Simulation summary

Within GGA-PBEsol, the (010) surface of InGa3AsPSb2 in Cm (8.4 Å film) is found to have a mean distance to the nearest neighbour of 2.467 Å, a distance between the film's outermost nuclei of 7.214 Å and a shortest distance between two atoms of 2.338 Å.
Within SCAN, CuCrSe₂ in R3m is found to have a density of states within about 0.4 eV of the Fermi level of 0.077 states/eV per atom, a spin polarisation near the Fermi level of 58.58 % and a largest spin moment on one atom of 3.018 μB.
Sn₂Pb₃Si₃ in P3m1 was studied in RPBE, where its density of states within about 0.4 eV of the Fermi level equals 0.145 states/eV per atom.
A two-dimensional (2D) nanosheet of rhombohedral Bi₂Se₃ in R-3m (1 layer) was studied in r2SCAN+rVV10, where its electron affinity equals 5.00 eV.
Within r2SCAN+rVV10, a neutral S monovacancy (site 4 of 7) in Mo₃VS₇Se in Cm (24-atom cell, from the pure elements) (remark: doubtful: it includes the strain energy of another functional's geometry) is found to have a formation energy of 3.29 eV.
A neutral S monovacancy (next to 1 Ga and 2 In) in InGaS₂ in Pmn2₁ (32-atom cell, from the pure elements) was studied in r²SCAN (remark: doubtful: it includes the strain energy of another functional's geometry), where its formation energy equals 2.44 eV.
A substitutional Sb impurity at the Se site in In₂SeS in P-6m2 (12.5% Sb) was studied in PBE+D3(BJ), where its calculated gap between filled and empty levels equals 0.000 eV.
Co5Pd in Cm was studied in GGA-PBEsol, where its lattice constant a equals 9.216 Å, its lattice constant b equals 2.536 Å and its lattice constant c equals 5.949 Å.
Within r²SCAN, Cs substituting for Ba in BaCaTi2O6 in Amm2 (1 in 4) is found to have a substitution energy of 5.93 eV.
zinc-blende AlN was studied in PBE0@PBE, where its calculated band gap equals 5.20 eV. Experiment gives AlN (F-43m) a band gap of 5.34 eV (zinc blende, indirect).
Within LDA, L10 NiFe in P4/mmm is found to have a volume of 10.3 Å³ per atom. Experiment gives NiFe (P4/mmm) a volume of 11.49 Å³/atom (diffraction).
GeSi₃O₈ (010) in Cmmm (9.1 Å film) was studied in GGA-PBE, where its electron affinity equals 5.40 eV.
A sheet of Nb2WMoS8 in Cm (2 layers) was studied in optB88-vdW, where its calculated band gap equals 0.00 eV.
AuNi3Sn4 in P2/m was studied in r²SCAN (remark: doubtful: it includes the strain energy of another functional's geometry), where its formation energy equals -0.21 eV per atom.
Within PBEsol+D3(BJ), a neutral Se monovacancy (site 2 of 2) in Hg₆SSe₂Te₃ in P3m1 (36-atom cell) is found to have a largest spin moment on one atom of 0.000 μB.
Within PBE+D4, the (001) surface of Na2S in Pnma (4.2 Å film) is found to have an electron affinity of 1.44 eV.
Ge₄Te₃Se in R3m was studied in MACE-MPA-0 (machine-learned potential), where its elastic constant C44 equals 15.97 GPa, its highest zone-centre vibration of the computed cell equals 166.8 cm⁻¹, its energy of mixing from GeTe and GeSe in the R3m structure equals 7.528 meV/atom, its Poisson's ratio (Hill average) equals 0.294, its longitudinal speed of sound in a polycrystal equals 2.968 km/s and its transverse speed of sound in a polycrystal equals 1.605 km/s.
Within GGA-PBEsol, the (11-20) surface of α-LiGaO2 in R-3m (5.8 Å film) is found to have a surface energy of 1.58 J/m².
A substitutional Br impurity at the S site in greenockite (CdS) (1 in 24) was studied in PBE+D3(BJ), where its calculated widest gap near the Fermi level equals 1.188 eV and its calculated gap between filled and empty levels equals 0.000 eV. Experiment gives undoped CdS (P63mc) a band gap of 2.42 eV.
NbMoN₂ in P-6m2 was studied in GGA-PBEsol, where its lattice constant a equals 2.891 Å and its lattice constant c equals 5.673 Å.
Within LDA, CoRu (11-20) in R-3m (9.0 Å film) (remark: doubtful: it includes the strain energy of another functional's geometry) is found to have a surface energy of 3.46 J/m².
The (111) surface of Al in Fm-3m (14.0 Å film) was studied in GGA-PBE, where its mean distance to the nearest neighbour equals 2.855 Å, its distance between the film's outermost nuclei equals 11.74 Å and its shortest distance between two atoms equals 2.855 Å.
A substitutional As impurity at the S site (next to 3 Nb) in TaNbS₂Se₂ in P3m1 (25% As) was studied in LDA, where its density of states within about 0.4 eV of the Fermi level equals 0.744 states/eV per atom.
Within GGA-PBEsol, IrSn₂ (110) in Fm-3m (11.2 Å film) is found to have a surface energy of 1.08 J/m².
Within r²SCAN, a substitutional As impurity at the Si site in TiPtSi in Pnma (12.5% As) is found to have a lattice constant a of 6.368 Å, a lattice constant b of 3.805 Å, a lattice constant c of 7.375 Å, a mean distance from the doped site to its 9 nearest neighbours of 2.630 Å and a change in volume per atom of 0.798 %.
Cs₃RbCl₄ in Pm-3m was studied in GGA-PBEsol, where its density equals 3.265 g/cm³, its mean distance to the nearest neighbour equals 3.414 Å, its lattice constant a equals 6.828 Å, its mean distance from Cs to its 6 nearest neighbours equals 3.414 Å and its mean distance from Rb to its 6 nearest neighbours equals 3.414 Å.
Neutral Al on the P site in Al₂PAs in R-3m (52-atom cell, from the pure elements) was studied in GGA-PBE, where its formation energy equals 1.75 eV.
Within LDA, MnBi₂Te₄ in R-3m (remark: not the ground state) is found to have a calculated band gap of 0.31 eV. Measurements on it find a band gap of 0.17 eV (single crystal, 30 K, infrared interband onset).
Within PET-OMAD-S (machine-learned potential), Hf₃ZrN₄ in Pm-3m is found to have a transverse speed of sound in a polycrystal of 3.534 km/s and an elastic Debye temperature of 518.3 K.
Li₂AuP (0001) in P6₃/mmc (7.8 Å film) was studied in LDA, where its density of states within about 0.2 eV of the Fermi level equals 0.090 states/eV per atom.
Within rev-vdW-DF2, NiAs-type AuSn (remark: doubtful: it includes the strain energy of another functional's geometry) is found to have a formation energy of -0.15 eV per atom. In experiments on it, the formation enthalpy is -30.5 kJ/mol (at 273 K, by metal solution calorimetry).
NaAlGe (100) in P4/nmm (12.4 Å film) was studied in r²SCAN, where its electron affinity equals 3.19 eV.